{"compound": "Pt4SiGe3", "space_group": "Pm", "method": "PET-OMat-S (machine-learned potential)", "formation energy [eV per atom]": -0.51}
{"compound": "BaCd2P2", "space_group": "P-3m1", "method": "r2SCAN", "formation energy [eV per atom]": -0.74}
{"compound": "brannerite CdV2O6", "method": "PBEsol", "formation energy [eV per atom]": -2.15}
{"compound": "ordered Cd0.75Hg0.25S0.25Te0.75", "space_group": "P3m1", "method": "SevenNet-0 (machine-learned potential)", "formation energy [eV per atom]": -0.42}
{"compound": "InGa3PBiSb2", "space_group": "Cm", "method": "r2SCAN", "remark": "doubtful: it includes the strain energy of another functional's geometry", "formation energy [eV per atom]": -0.18}
{"compound": "ordered AlAs0.75Sb0.25", "space_group": "Pmm2", "method": "rSCAN", "remark": "doubtful: it includes the strain energy of another functional's geometry", "formation energy [eV per atom]": -0.53}
{"compound": "ZnGeN2", "space_group": "R3m", "method": "PBEsol", "formation energy [eV per atom]": -0.14}
{"compound": "PbZrSn2O8", "space_group": "Cmm2", "method": "SevenNet-0+D3(BJ) (machine-learned potential)", "formation energy [eV per atom]": -1.95}
{"compound": "ferroelectric LiNbO3", "space_group": "R3c", "method": "PBE", "formation energy [eV per atom]": -2.62, "observed": "formation enthalpy = -1365.2 kJ/mol (hexagonal, 298 K)"}
{"compound": "rock-salt TiN", "space_group": "Fm-3m", "method": "PBEsol", "formation energy [eV per atom]": -1.96, "observed": "formation enthalpy = -336 kJ/mol (NaCl type, 298 K)"}
{"compound": "ordered Ba0.5Sr0.5ZrO3", "space_group": "Pmn2_1", "method": "SevenNet-l3i5 (machine-learned potential)", "formation energy [eV per atom]": -3.23}
{"compound": "AlN", "space_group": "Fm-3m", "method": "PBEsol", "formation energy [eV per atom]": -1.42, "observed": "AlN (P63mc): formation enthalpy = -318 kJ/mol, or -1.65 eV/atom (298 K, Kubaschewski thermochemical tables)"}
{"compound": "Ag8S3O", "space_group": "F-43m", "method": "LDA", "formation energy [eV per atom]": 0.10}
{"compound": "CaSnO3", "space_group": "I4/mcm", "method": "PBE", "formation energy [eV per atom]": -2.17}
{"compound": "TiMoN2", "space_group": "P-3m1", "method": "PBE", "remark": "doubtful: it includes the strain energy of another functional's geometry", "formation energy [eV per atom]": -0.98}
{"compound": "NiSO", "space_group": "R3m", "system": "2D sheet, 1 layer thick", "method": "LDA", "formation energy [eV per atom]": -0.46}